First-principles data

DFT-HSE06 gives KSbF6 (potassium antimony hexafluoride) (Ccce, No. 68) a computed least direct gap of 7.79 eV.
DFT-r2SCAN predicts that Ba2Cd(CN)6 (C2, No. 5) has a computed least direct gap of 5.17 eV.
DFT-HSE06 predicts that Na2AgP (P63/mmc, No. 194) has a computed least direct gap of 0.23 eV, a density of 3.77 g/cm³ and an energy above competing phases of 57 meV/atom.
HSEsol gives BaZnSe2 (I-42d, No. 122) a computed least direct gap of 2.37 eV, a density of 5.49 g/cm³ and an energy above competing phases of 110 meV/atom.
r2SCAN+rVV10 gives Cs3Sc2Cl9 (P-3m1) a computed least direct gap of 4.10 eV.
DFT-HSE06 predicts that BeThO3 (Pm-3m, No. 221) has a computed least direct gap of 4.02 eV.
DFT-HSE06 predicts that Al3PS3 (Cc) has a computed least direct gap of 3.01 eV.
DFT-PBE predicts that monoclinic SrBiO3 has a computed least direct gap of 1.04 eV.
DFT-r2SCAN gives BaCu2Cd(CN)6 (C2/m) a computed least direct gap of 2.99 eV.
r2SCAN+rVV10 gives CsBa2GdSe4 (Cmcm, No. 63) a computed least direct gap of 2.35 eV.
r2SCANh predicts that MgBeS2 (P3m1, No. 156) has a computed least direct gap of 4.52 eV and a density of 2.41 g/cm³.
DFT-r2SCAN predicts that disodium sulfate-V has a computed least direct gap of 5.97 eV.
DFT-HSE06 gives LiBH4 (lithium tetrahydridoborate) (F-43m, No. 216) a computed least direct gap of 8.59 eV.
r2SCANh gives CoCr5O9 (P-1, No. 2) a computed least direct gap of 3.18 eV and a density of 5.45 g/cm³.
DFT-r2SCAN predicts that rock-salt barium monotelluride has a computed least direct gap of 2.36 eV.
DFT-PBE gives alpha-caesium antimony chloride (P-3m1, No. 164) a computed least direct gap of 2.51 eV. Experiment gives Cs3Sb2Cl9 (orthorhombic beta phase, Pnma) an optical gap of 2.98 eV (UV-vis diffuse reflectance).
DFT-HSE06 gives α-cesium orthomolybdate a computed least direct gap of 6.30 eV, a density of 4.19 g/cm³ and an energy above competing phases of -184 meV/atom. In experiments on it, the density is 4.36 g/cm³ (orthorhombic, ceramic, 298 K, theoretical density from X-ray lattice parameters, powder XRD).
DFT-HSE06 predicts that MgP2 (P21/c, No. 14) has a computed least direct gap of 1.80 eV.
DFT-HSE06 predicts that TlCu3S2 (P-3m1) has a computed least direct gap of 1.98 eV, a density of 5.14 g/cm³ and an energy above competing phases of -19 meV/atom.
DFT-HSE06 gives K3CuO2 (P42/mnm) a computed least direct gap of 3.31 eV.
DFT-r2SCAN gives SrTiO3 (strontium titanium trioxide) (R-3c, No. 167) a computed least direct gap of 2.32 eV. In the lab, SrTiO3 (Pm-3m) shows a smallest direct gap of 3.85 eV (spectroscopic ellipsometry at room temperature).
DFT-r2SCAN predicts that NaPrMn2O6 (R32, No. 155) (remark: 4f levels left out) has a computed least direct gap of 1.33 eV.
DFT-HSE06 predicts that As2S3 (arsenious sulfide) (P31m, No. 157) has a computed least direct gap of 2.06 eV. Experiment gives As2S3 (phase not stated) a smallest direct gap of 2.8 eV (single crystal, absorption).
DFT-HSE06 gives Cs2AgAuO2 (Fmmm, No. 69) a computed least direct gap of 2.62 eV.